ordered PbSe₀.₅S₀.₂₅Te₀.₂₅ (Cm) (uniaxial ε_[001] = +2%, ε_⊥ = 0) was studied in PET-MAD-S 1.6 (machine-learned potential) (remark: without LO-TO splitting), where its highest phonon wavenumber at q = 0 (without LO–TO splitting) equals 167 1/cm.
SrZnSi (P6₃/mmc) was studied in BEEF-vdW (remark: without LO-TO splitting), where its highest phonon wavenumber at q = 0 (without LO–TO splitting) equals 281 1/cm.
Within DFT-PBEsol, ordered ZnS₀.₇₅Se₀.₂₅ (Pmm2) (remark: without LO-TO splitting) is found to have a highest phonon wavenumber at q = 0 (without LO–TO splitting) of 328 1/cm.
Within DFT-r2SCAN, BaPtZn (P6₃/mmc) (uniaxial strain ε = +1% along [112̄0]) (remark: without LO-TO splitting) is found to have a highest phonon wavenumber at q = 0 (without LO–TO splitting) of 171 1/cm.
LaYCo (Immm) (at 4 GPa) was studied in DFT-PBEsol (remark: without LO-TO splitting), where its highest phonon wavenumber at q = 0 (without LO–TO splitting) equals 202 1/cm.
TaPd2Ni (P4/mmm) (-2.4% biaxial strain in the (001) plane) was studied in HSE03 (remark: without LO-TO splitting), where its highest phonon wavenumber at q = 0 (without LO–TO splitting) equals 249 1/cm.
AlVO₄ (F4̄3m) (biaxial ε_∥ = -1%, (001) plane) was studied in DFT (LDA) (remark: without LO-TO splitting), where its highest phonon wavenumber at q = 0 (without LO–TO splitting) equals 1058 1/cm.
Within DFT-r2SCAN, AuCuF6 (R-3) (remark: without LO-TO splitting) is found to have a highest phonon wavenumber at q = 0 (without LO–TO splitting) of 556 1/cm.
SiSSe (C2/m) (-4.5% (001) biaxial strain, out-of-plane dimension fixed) was studied in rVV10 (remark: without LO-TO splitting), where its highest phonon wavenumber at q = 0 (without LO–TO splitting) equals 561 1/cm.
Within rVV10, TiSnTe₄ (P3m1) (biaxial ε_∥ = -1.5%, (0001) plane) (remark: without LO-TO splitting) is found to have a highest phonon wavenumber at q = 0 (without LO–TO splitting) of 225 1/cm.
Within PET-MAD-S 1.6 (machine-learned potential), W₂ZnO₄ (Fd3̄m) (biaxial ε_∥ = -0.75%, (111) plane) (remark: without LO-TO splitting) is found to have a highest phonon wavenumber at q = 0 (without LO–TO splitting) of 713 1/cm.
NiGe (P4/nmm) (biaxial ε_∥ = -4.5%, (110) plane) was studied in PET-MAD-S 1.6 (machine-learned potential) (remark: without LO-TO splitting), where its highest phonon wavenumber at q = 0 (without LO–TO splitting) equals 382 1/cm.
Within DFT-PBEsol, L21 HfRh₂Al (remark: without LO-TO splitting) is found to have a highest phonon wavenumber at q = 0 (without LO–TO splitting) of 271 1/cm.
L12 HfPt₃ (Pm3̄m) was studied in DFT (LDA) (remark: without LO-TO splitting), where its highest phonon wavenumber at q = 0 (without LO–TO splitting) equals 173 1/cm.
Within DFT-HSE06, epsilon-Au₃In (under an applied pressure of 9 GPa) (remark: without LO-TO splitting) is found to have a highest phonon wavenumber at q = 0 (without LO–TO splitting) of 172 1/cm.
Within MACE-MPA-0+D3(BJ) (machine-learned potential), Cu3AgCl4 (I-42m) (+1.6% biaxial strain in the (001) plane, other dimensions held) (remark: without LO-TO splitting) is found to have a highest phonon wavenumber at q = 0 (without LO–TO splitting) of 222 1/cm.
In experiments on Ge0.25Si0.75 (diamond-type random alloy, Fd-3m), the highest zone-centre phonon is 502 cm⁻¹ (film, 300 K, Raman scattering). ordered Ge₀.₂₅Si₀.₇₅ (I4̄2d) (uniaxial strain ε = -3% along [100]) was studied in Tersoff (force field) (remark: without LO-TO splitting), where its highest phonon wavenumber at q = 0 (without LO–TO splitting) equals 531 1/cm.
Within PET-OMAD-S (machine-learned potential), Hf2Ti2O (P4/mmm) (remark: without LO-TO splitting) is found to have a highest phonon wavenumber at q = 0 (without LO–TO splitting) of 496 1/cm.
InAl3PSb3 (R3m) was studied in SevenNet-0 (machine-learned potential) (remark: without LO-TO splitting), where its highest phonon wavenumber at q = 0 (without LO–TO splitting) equals 403 1/cm.
Within SevenNet-0 (machine-learned potential), Hf₂AuNi (Amm2) (remark: without LO-TO splitting) is found to have a highest phonon wavenumber at q = 0 (without LO–TO splitting) of 175 1/cm.
Experiment gives unstrained SnS2 (P-3m1) a highest zone-centre phonon of 339 cm⁻¹ (single crystal, room-temperature far-infrared reflectivity). SnS₂ (Fd3̄m) (uniaxial ε_[001] = -3.6%, ε_⊥ = 0) was studied in DFT-PBEsol (remark: without LO-TO splitting), where its highest phonon wavenumber at q = 0 (without LO–TO splitting) equals 325 1/cm.
TiAuZn₂ (P4/mmm) was studied in DFT-r2SCAN (remark: without LO-TO splitting), where its highest phonon wavenumber at q = 0 (without LO–TO splitting) equals 261 1/cm.
Sr2GaNbO6 (I4/m) was studied in DFT-HSE06 (remark: without LO-TO splitting), where its highest phonon wavenumber at q = 0 (without LO–TO splitting) equals 851 1/cm.
LiCaRuGa₃ (R3m) (+1.5% (0001) biaxial strain, out-of-plane dimension fixed) was studied in PET-OMAD-S (machine-learned potential) (remark: without LO-TO splitting), where its highest phonon wavenumber at q = 0 (without LO–TO splitting) equals 344 1/cm.